Crystal  Symmetry  Case  Method  Remark  Elastic Debye temperature [K]  experiment
Ca3MgO4  Pm-3m  -  PBEsol  -  708.1  -
AlIn2As3  Imm2  -  PET-OMAD-S (machine-learned potential)  -  258.4  -
PdLi2O2  Immm  -  PBEsol  -  470.1  -
LiRbSe  P4/nmm  -  PBEsol  -  221.2  -
CsCl-type AuY  -  -  PBE  -  202.8  -
Be2TeS  P-4m2  -  LDA  -  452.3  -
calcite-type zinc carbonate  -  -  PBEsol  -  557.0  -
Al2Ta  P6/mmm  -  PBEsol  -  339.1  -
Li2HCl  P4/mmm  -  PBEsol  -  574.3  -
TaIrRh2  P4/mmm  -  PBEsol  -  455.3  -
tetragonal PbTiO3  P4mm  -3% biaxial strain in the (001) plane  PBEsol  -  333.6  unstrained PbTiO3 (P4mm): Debye temperature 337 K (polycrystal, calorimetric, specific heat)
Sn2CuAu  P-3m1  -  PBEsol  -  217.2  -
GeSi3  P-4m2  biaxial ε_∥ = -1.6%, (001) plane  PBEsol  -  523.0  -
chalcopyrite lithium gallium telluride  I-42d  under an applied pressure of 2 GPa  PBEsol  -  172.2  -
L10 GaTi  -  -  r2SCAN  -  470.3  -
tetragonal zirconium dihydride  -  under an applied pressure of 15 GPa  PBEsol  doubtful  440.9  -
α-germanium monotelluride  -  biaxial ε_∥ = -2%, (0001) plane  PBEsol  -  263.3  unstrained GeTe (R3m): Debye temperature 166 K (calorimetric, low-temperature limit)
In3PSb2  Imm2  -  LDA  -  226.7  -
w-boron nitride  P6_3mc  under an applied pressure of 5 GPa  PBEsol  -  1922  BN (w-BN (wurtzite), P63mc) at ambient pressure: Debye temperature 1460 K
ZnBeS2  P-4m2  -  PBEsol  -  476.6  -
Pb2PdLa  P4/mmm  -  PET-OMAD-S (machine-learned potential)  -  156.9  -
LiK3I4  Pm-3m  -  PET-OMAD-S (machine-learned potential)  -  135.3  -
K2HBr  P4/mmm  -  PBEsol  -  214.3  -
InBP2  P3m1  -  PBEsol  -  397.7  -
MgZnSe2  R3m  -  PBEsol  -  250.5  -
InAlN2  P3m1  -  PBEsol  -  528.8  -
TiNbN2  R3m  -  PBEsol  -  491.3  -
InScN2  R-3m  -  r2SCAN  -  610.7  -
Cd3BaF8  Pm-3m  -  LDA  -  286.1  -
AlCuAg  P3m1  -  PBEsol  -  313.1  -
Mo2NbTa  Fm-3m  lattice fixed to that of TaWMo2  r2SCAN  -  366.9  -
WHfSi  P3m1  -  PBEsol  -  223.9  -